{"compound": "rock-salt lead(II) sulfide(001) surface", "system": "15.0 Å film", "method": "DFT-PBE", "mean distance to the nearest neighbour [Å]": 2.854, "distance between the film's outermost nuclei [Å]": 11.79, "shortest distance between two atoms [Å]": 2.810}
{"compound": "In2TaVO8", "space_group": "Amm2", "method": "PET-OMAD-S (machine-learned potential)", "shear modulus (Hill average) [GPa]": 38.25, "Young's modulus (Hill average) [GPa]": 98.16, "highest zone-centre vibration of the computed cell [cm⁻¹]": 922.0, "energy of mixing from InVO4 and InTaO4 in the Cmcm structure [meV/atom]": 8.432}
{"compound": "ordered Hf0.5Zr0.5O2(100) surface", "space_group": "Pmmn", "system": "7.2 Å film", "method": "DFT-PBE", "electron affinity [eV]": 2.32}
{"compound": "OsFe3B4", "space_group": "Pm", "method": "PET-OMat-S (machine-learned potential)", "formation energy [eV/atom]": -0.24}
{"compound": "HfAgRbTe3(010) surface", "space_group": "P21/m", "system": "4.2 Å film", "method": "DFT-PBEsol", "mean distance to the nearest neighbour [Å]": 2.857, "distance between the film's outermost nuclei [Å]": 3.543, "shortest distance between two atoms [Å]": 2.676}
{"compound": "ordered Al0.75In0.25(100) surface", "space_group": "I4/mmm", "system": "8.4 Å film", "method": "DFT-PBE", "work function [eV]": 4.21}
{"compound": "rock-salt PbSe", "space_group": "Fm-3m", "system": "Sb substituting for Pb, 1 in 16", "method": "DFT-PBEsol", "remark": "doubtful: it includes the strain energy of another functional's geometry", "substitution energy [eV]": 1.14}
{"compound": "Sn2Ge4Se3Te3(010) surface", "space_group": "Cm", "system": "6.3 Å film", "method": "DFT-PBEsol", "mean distance to the nearest neighbour [Å]": 2.639, "distance between the film's outermost nuclei [Å]": 4.135, "shortest distance between two atoms [Å]": 2.345}
{"compound": "Ti2CN(11-20) surface", "space_group": "R-3m", "system": "4.5 Å film", "method": "DFT (LDA)", "density of states within about 0.2 eV of the Fermi level [states/eV per atom]": 0.400}
{"compound": "ordered Ga0.6Al0.4As(100) surface", "space_group": "Imm2", "system": "8.1 Å film", "method": "DFT-PBE", "ionization energy [eV]": 5.14}
{"compound": "Al2PAs", "space_group": "R3m", "system": "(11-20) surface, 7.9 Å film", "method": "HSEsol", "calculated band gap [eV]": 1.91}
{"compound": "rock-salt zinc(II) oxide", "observed": "bulk modulus = 202.5 GPa (powder, 300 K, high-pressure X-ray diffraction)", "method": "MACE-MPA-0 (machine-learned potential)", "bulk modulus [GPa]": 183}
{"compound": "hexagonal molybdenum ditelluride", "system": "atomically thin sheet, 3 layers", "observed": "MoTe2 (P63/mmc): ionisation energy = 4.9 eV ((0001) face, photoemission)", "method": "DFT (LDA)", "ionization energy [eV]": 5.03}
{"compound": "Cd2Zn2S3Te", "space_group": "Pmm2", "system": "neutral Cd vacancy (next to 2 S and 2 Te), 32-atom cell", "method": "DFT-PBE", "mean outward shift of the defect site's first shell of neighbours [Å]": -0.303, "largest shift of a host atom [Å]": 0.595}
{"compound": "orthorhombic thallium(I) iodide", "system": "atomically thin sheet, 4 layers", "method": "rev-vdW-DF2", "cleavage energy [J/m2]": 0.33}
{"compound": "R-manganese dioxide(100) surface", "system": "13.6 Å film", "method": "DFT (LDA)", "remark": "not the ground state", "net magnetic moment [μB/atom]": 1.00}